First-principles data

compound	space group	system	measured	functional	result
ZnRu2W	Fm-3m	(210) surface plane	-	r2SCAN meta-GGA	work function 4.4 eV
ZnTe	-	-	-	a photovoltaic cell's simulation (drift-diffusion, with HSE06's gap and AMSET on r²SCAN's bands)	cell efficiency under the lamp 17.5 %; fill factor under the lamp 81 %; short-circuit current per watt under the lamp 197 mA/W; open-circuit voltage under the lamp 1.10 V
Ta2Ca2O6F	Fd-3m	-	-	r2SCAN meta-GGA	magnetic moment 0.1 μB per atom
InPS4	I-4	-	band gap = 3.44 eV	G0W0 with spin-orbit coupling	calculated band gap 4.0 eV
Cr5B2P	I4/mcm	-	-	DFT (PBEsol)	density 6.76 g/cm³; energy above competing phases -44 meV/atom; states at Fermi level 1.02 per eV per atom
V4NaO8	Cm	-	-	r²SCAN+U	shear modulus 46 GPa; Young's modulus 120 GPa
VZn2O4	P4_122	-	-	r2SCAN meta-GGA	calculated least direct gap 0.46 eV
NiFe2B	Pnma	-	-	PBEsol+DMFT at 600 K with a fixed double counting, paramagnetic	paramagnet's gap by DMFT 0.0 eV; mass enhancement by DMFT 2.60; electronic heat capacity coefficient γ by DMFT, per formula unit 50.5 mJ/(mol K²); largest instantaneous local moment along one axis by DMFT 2.11 μB; lasting local moment by DMFT 1.24 μB
MnNb8	I4/mmm	(631) surface plane	-	r2SCAN meta-GGA	work function 3.8 eV
Fe3Zr2Si	P6_3/mmc	-	-	PBEsol+DMFT at 600 K with a fixed double counting, paramagnetic	paramagnet's gap by DMFT 0.0 eV; mass enhancement by DMFT 2.51; electronic heat capacity coefficient γ by DMFT, per formula unit 96.2 mJ/(mol K²); largest instantaneous local moment along one axis by DMFT 2.03 μB; paramagnet's largest lasting local moment along one axis by DMFT 1.05 μB
Li2GeTeO6	R3	-	band gap = 4.65 eV (powder, diffuse reflectance)	HSE06 hybrid DFT	calculated band gap 5.3 eV
Cu2BaO2	I4_1/amd	-	-	the RPA on a reaction (on r²SCAN's orbitals)	mean voltage with Li down to 1.5 V by the RPA 1.96 V